With HSE06, we obtain for Cu$_2$HgSiTe$_3$Se (Cm) a calculated min. direct gap of 0.81 eV.
With r2SCAN, we obtain for a (100)-oriented surface of Sc$_3$Tl (Pm$\bar{3}$m) (remark: on the Sc side of (100), next to Sc) a r²SCAN barrier height ΔE‡ for dissociating adsorbed NH$_3$ of 0.79 eV, an adsorption energy ΔE$_{ads}$ of NH$_3$ dissociated into neighboring fragments, calculated with r2SCAN of -2.83 eV and a DFT-r2SCAN transition-state energy for bond cleavage in NH$_3$ of -0.153 eV.
Calculations on HfMoO$_4$ (C2/m) with r2SCAN yield a highest magnetic moment on any atom of 0.37 μB, a magnetization of 0.00 T and a FM stabilisation energy against the most favourable competing order of -9 meV per magnetic atom.
With r²SCAN+U, we obtain for SrCo$_2$V$_2$O$_8$ (I4$_1$cd) a formation enthalpy of -2.31 eV atom⁻¹.
With r2SCAN, we obtain for a single arsenic impurity atom in Co$_7$Pt (Fm$\bar{3}$m) a dissolution energy of arsenic of 0.14 eV, an As solution enthalpy at saturation of 0.79 eV and a volume change per As solute atom of 3.3 Å3.
In the lab, InN (P63mc) shows a volume of 15.39 Å³/atom (diffraction). Calculations on InN (F-43m) with HSE06 yield an atomic volume of 15.5 Å³ per atom.
With r²SCAN+rVV10, we obtain for HP-Bi$_2$O$_3$ a magnetization M of 0.00 Bohr magnetons per atom.
Calculations on a (110)-oriented surface of Sr$_2$RuN$_2$ (I4/mmm) with r²SCAN+rVV10 yield an electron work function of 3.25 eV.
Calculations on PaMnGe (C2/m) with r2SCAN yield a formation enthalpy of -0.36 eV atom⁻¹.
Calculations on Bi3In5Se12 (Ia-3d) with r²SCAN+rVV10 yield a magnetization M of 0.00 Bohr magnetons per atom.
With the study of a defect (r²SCAN+rVV10, against HSE06's band edges), we obtain for a native Ag interstitial in AgZnInSe$_3$ (Cm) a defect formation energy E$_f$ (E$_F$ at midgap, most favorable chemical potentials) of 0.93 eV and an interstitial E$_f$ at E$_F$ = E$_g$/2 (elemental chemical potential) of 0.93 eV.
With r²SCAN+rVV10, we obtain for W5Si3 (I4/mcm) an atomic volume of 14.2 Å³ per atom.
With G0W0 with spin-orbit coupling, we obtain for SrCa$_5$O$_6$ (C2/m) a calculated bandgap energy of 6.28 eV.
With r2SCAN, we obtain for a (001)-oriented surface of HfRhSi (Pnma) a surface energy σ of 2.39 J m-2.
Calculations on In$_2$AlN$_3$ (Cmc2$_1$) with r2SCAN yield an electron effective mass for density of states calculations of 0.16 m_0, a density of states effective mass of holes m$_{dh}$ of 2.48 m_0, a minimum CB to CB+1 separation ΔE$_{min}$ around the CBM of 2.63 eV, a minimum directional electron effective mass of 0.16 m_0, a largest principal value of the conduction-band effective mass tensor of 0.17 m_0 and an energy separation between the CBM and the opposite-spin conduction band edge of 0.00 eV.
Calculations on a (01$\bar{1}$8)-oriented surface of Li$_2$CdZnP$_2$ (R3m) with r2SCAN yield a surface energy σ of 0.65 J m-2.